Computed values

* rock-salt YN (space group Fm-3m): hybrid DFT (HSE06) calculated lowest direct bandgap 1.477 eV; vs experimental value: smallest direct gap 1.45 eV (powder, optical absorption edge)
* HgTe (space group P3221, #154), at 1 GPa: PBE0@PBE calculated lowest direct bandgap 1.693 eV; vs experimental value: HgTe (F-43m) at ambient pressure: band gap 0 eV (a semimetal, at an unstated temperature)
* Mg3SSeTe (space group Imm2, #44): DFT (LDA) calculated lowest direct bandgap 2.115 eV
* ordered Cd0.25Zn0.75S0.5Te0.5 (space group Cmm2, #35), (010) biaxial strain, ε = -2%: HSE06@PBE calculated lowest direct bandgap 1.407 eV
* BP (space group P63mc, #186), at 10 GPa: PBE0@PBE calculated lowest direct bandgap 4.280 eV; vs experimental value: BP (F-43m): smallest direct gap 4.25 eV (film, photo- and electroreflectance)
* Cu2CdSnO4 (space group C2/m, #12), (001) biaxial strain, ε = +0.75%: HSEsol calculated lowest direct bandgap 1.685 eV
* TiNiP2S6 (space group C2): vdW-DF-cx calculated lowest direct bandgap 0.355 eV
* ordered Mg0.5Zn0.5Sc2O4 (space group F-43m, #216), -2.4% axial strain in the [001] direction: DFT (PBEsol) calculated lowest direct bandgap 3.518 eV